Calculated properties

r²SCAN run on Mg₄GeSiO₈ [#156], under uniaxial strain of -1.6% in the [0001] direction finished: lattice parameter a = 5.980 Å, c lattice constant = 4.778 Å, calculated density = 3.658 g cm⁻³, average nearest-neighbor distance ⟨dNN⟩ = 1.796 Å, distance from silicon to the closest atom in its first coordination shell = 1.616 Å, longest Si bond length in the first coordination shell = 1.653 Å
GGA-PBE run on PdNiSi2 [P21/m], -1% biaxial strain in the (001) plane finished: lattice parameter a = 5.364 Å, cell parameter along the b axis = 3.378 Å, c lattice constant = 5.984 Å, calculated density = 6.777 g cm⁻³, average nearest-neighbor distance ⟨dNN⟩ = 2.347 Å, distance from palladium to the closest atom in its first coordination shell = 2.450 Å
GGA-PBEsol run on Cs₂S₃ (dicesium trisulfide) [#36], biaxially strained by +2% in the (010) plane finished: lattice parameter a = 7.715 Å, cell parameter along the b axis = 10.74 Å, c lattice constant = 8.093 Å, calculated density = 3.584 g cm⁻³, average nearest-neighbor distance ⟨dNN⟩ = 2.607 Å, distance from sulfur to the closest atom in its first coordination shell = 2.090 Å [lab value: Cs2S3 (Cmc21): a = 7.712, b = 10.939, c = 8.111 Å (diffraction, on the paper's own axes); unstrained Cs2S3 (Cmc21): density = 3.47 g/cm³]
GGA-PBEsol run on KCoNiIn9 [P-6m2] finished: lattice parameter a = 8.650 Å, c lattice constant = 4.266 Å, calculated density = 7.147 g cm⁻³, average nearest-neighbor distance ⟨dNN⟩ = 2.770 Å, distance from indium to the closest atom in its first coordination shell = 2.494 Å, longest In bond length in the first coordination shell = 3.267 Å
r²SCAN run on Cd₂STe [#8], biaxially strained by +3% in the (010) plane finished: lattice parameter a = 29.67 Å, cell parameter along the b axis = 4.287 Å, c lattice constant = 7.832 Å, calculated density = 5.145 g cm⁻³, average nearest-neighbor distance ⟨dNN⟩ = 2.652 Å, distance from cadmium to the closest atom in its first coordination shell = 2.568 Å
GGA-PBEsol run on Co2PtNiSi4 [Pm] finished: lattice parameter a = 5.143 Å, cell parameter along the b axis = 3.327 Å, c lattice constant = 5.795 Å, calculated density = 8.105 g cm⁻³, average nearest-neighbor distance ⟨dNN⟩ = 2.278 Å, β (conventional cell) = 90.37 degrees
GGA-PBE run on alpha-Zn3P2 [P42/nmc], -0.8% biaxial strain in the (001) plane finished: lattice parameter a = 8.060 Å, c lattice constant = 11.52 Å, calculated density = 4.583 g cm⁻³, average nearest-neighbor distance ⟨dNN⟩ = 2.363 Å, distance from zinc to the closest atom in its first coordination shell = 2.334 Å, longest Zn bond length in the first coordination shell = 2.613 Å [lab value: unstrained Zn3P2 (tetragonal D5_9 type, P42/nmc): density = 4.55 g/cm³; unstrained Zn3P2 (tetragonal, P42/nmc): a = 8.097, c = 11.45 Å]
r²SCAN run on MoVTi₂N₂ [#44], under uniaxial strain of +1% in the [010] direction finished: lattice parameter a = 4.025 Å, cell parameter along the b axis = 4.296 Å, c lattice constant = 8.307 Å, calculated density = 6.257 g cm⁻³, average nearest-neighbor distance ⟨dNN⟩ = 2.007 Å, distance from titanium to the closest atom in its first coordination shell = 2.013 Å
GGA-PBEsol run on Ge2SSe, sheet finished: lattice parameter a = 3.846 Å, cell parameter along the b axis = 4.062 Å, average nearest-neighbor distance ⟨dNN⟩ = 2.440 Å, thickness excluding van der Waals radii = 2.488 Å
GGA-PBE run on MoWO₆ [#25], under uniaxial strain of +3% in the [100] direction finished: lattice parameter a = 3.893 Å, cell parameter along the b axis = 7.488 Å, c lattice constant = 4.021 Å, calculated density = 5.325 g cm⁻³, average nearest-neighbor distance ⟨dNN⟩ = 1.828 Å, distance from tungsten to the closest atom in its first coordination shell = 1.752 Å
GGA-PBE run on Sn₂LaKO₆ [#123] finished: lattice parameter a = 4.088 Å, c lattice constant = 8.243 Å, calculated density = 6.165 g cm⁻³, average nearest-neighbor distance ⟨dNN⟩ = 2.205 Å, distance from lanthanum to the closest atom in its first coordination shell = 2.715 Å, longest La bond length in the first coordination shell = 2.891 Å
LDA run on TiZrSr₂O₆ [#123] finished: lattice parameter a = 5.618 Å, c lattice constant = 4.008 Å, calculated density = 5.386 g cm⁻³, average nearest-neighbor distance ⟨dNN⟩ = 2.124 Å